We ran GGA-PBEsol on CaAg2Se4 in I41/a and found that its energy of formation is -0.5 eV/atom.

We ran GGA-PBEsol on NbV3Pd8 in C2/m (using the Ta3NbPd8 cell parameters) (remark: doubtful) and found that its lowest optical phonon at the zone centre (negative if imaginary) is 89.13 cm⁻¹.

When Rb4HI2Cl in Cmmm is calculated with r2SCAN meta-GGA, the volume is 44 Å³/atom.

When AgNCO in R-3 (at 4 GPa) is calculated with DD-r2SCANH+SOC, the computed band gap is 5.4 eV.

When unstrained CdSe (zincblende, F-43m) is measured, the band gap is 1.7 eV (300 K). We ran HSE06 hybrid DFT on zinc-blende CdSe in F-43m (+3% biaxial strain in the (111) plane) and found that its computed band gap is 1.3 eV.

We ran PBEsol+D3(BJ) on KAg2AlF6 in Fm-3m and found that its computed smallest direct gap is 2.631 eV.

We ran DFT-LDA on Hf2ZrLiN in P4/mmm and found that its volume is 17 Å³/atom.

We ran r2SCAN+D3(BJ) on Ge4SF6 in R3 (pressurized to 4.5 GPa) and found that its lattice constant a is 8.087 Å, its lattice constant c is 8.776 Å, its density is 4.375 g/cm³, its mean distance to the nearest neighbour is 1.932 Å, its shortest distance from Ge to its first shell of neighbours is 1.839 Å and its longest distance from Ge to its first shell of neighbours is 2.030 Å.

We ran HSE06 hybrid DFT on SbInSe3 in R3c and found that its mean electron mass is 6.38 m_e.

When Ag2CdSiSTe3 in Cm is calculated with TM, the hole mass (harmonic mean over directions) is 0.558 m_e.

When TaWNb8 in P-1 is calculated with GGA-PBEsol, the mean distance from Ta to its 8 nearest neighbours is 2.842 Å.

We ran r2SCAN meta-GGA on NbRhAu in I4mm and found that its lattice constant a is 3.373 Å, its lattice constant c is 8.644 Å, its density is 13.26 g/cm³ and its mean distance to the nearest neighbour is 2.715 Å.

When scheelite-type BaWO4 in I41/a (+3% biaxial strain in the (001) plane, other dimensions held) is calculated with HSE06 hybrid DFT, the computed smallest direct gap is 6.327 eV.

When BaSrCaS3 in C2/m is calculated with r2SCAN+D4 (remark: doubtful), the mean electron mass is 0.44 m_e.

Experimentally, unstrained VIr (Cmmm) has a volume of 13.67 Å³/atom (diffraction). When alpha-VIr (under uniaxial strain of -1.2% in the [010] direction) is calculated with GGA-PBEsol, the volume is 13 Å³/atom.

We ran r2SCAN meta-GGA on BGa4P4Sb in R3m and found that its volume is 20 Å³/atom.

We ran DFT-LDA on In2Bi2Se5 in P-3m1 and found that its elastic constant C44 is 28.50 GPa and its Poisson's ratio (Hill average) is 0.309.

We ran r2SCAN meta-GGA on Sr3Ca3Pt3Ag2Au in C2 (remark: without LO-TO splitting) and found that its top optical phonon is 183 cm-1.

Experiment gives Li2O (Fm-3m) a volume of 8.19 Å³/atom (diffraction). We ran GGA-PBEsol on dilithium oxide in Fm-3m and found that its volume is 8 Å³/atom.

We ran BEEF-vdW on FeCo2Al4 in I4/mmm and found that its energy of formation is -0.4 eV/atom.

When Mg3ZnO4 in Cmmm (pressurized to 6 GPa) is calculated with GGA-PBEsol (remark: without LO-TO splitting), the top optical phonon is 581 cm-1.

When Nb2Pt in I4/mcm (pressurized to 12 GPa) is calculated with GGA-PBEsol (remark: without LO-TO splitting), the top optical phonon is 291 cm-1.

Measurements on CdS (P63mc) find a band gap of 2.4 eV (bulk). We ran evGW@r2SCAN on CdS in P42/mnm and found that its computed band gap is 2.7 eV.

When Au in Fm-3m (+3% biaxial strain in the (111) plane) is calculated with r2SCAN+rVV10, the resistivity times mean free path, ρλ (in the basal plane) is 8.682 10⁻¹⁶ Ω m², the resistivity times mean free path, ρλ (along c) is 8.408 10⁻¹⁶ Ω m² and the mean in-plane stress, positive in tension is 3.384 GPa.

We ran vdW-DF2 on KI2 in C2/m and found that its computed smallest direct gap is 1.527 eV.

We ran AM05 on Cs3AuIBr in Imm2 (remark: doubtful: it includes the strain energy of another functional's geometry) and found that its energy of mixing from Cs3AuI2 and Cs3AuBr2 in the Immm structure is 3.359 meV/atom.

We ran GGA-PBEsol on Ti3Zn2In in Cmmm and found that its lowest optical phonon at the zone centre (negative if imaginary) is 122.1 cm⁻¹.

When Sn7C in P-43m is calculated with EV93, the computed band gap is 0.0 eV.

We ran DFT-LDA on Cd2SnPbSb4 in I-4 and found that its density of states within about 0.4 eV of the Fermi level is 0.140 states/eV per atom and its highest zone-centre vibration of the computed cell is 178.9 cm⁻¹.

When unstrained BaSi2 (P-3m1) is measured, the volume is 25.20 Å³/atom (diffraction). When trigonal barium silicide (under uniaxial strain of -2.4% in the [0001] direction) is calculated with PET-OMat-S (machine-learned potential), the volume is 26 Å³/atom.

When Ag2AlBTeSe3 in P1 is calculated with DFT-LDA (remark: doubtful), the hole mass (harmonic mean over directions) is 0.272 m_e.

When InGaAl2N4 in P-42m (pressurized to 5 GPa) is calculated with GGA-PBEsol, the volume is 12 Å³/atom.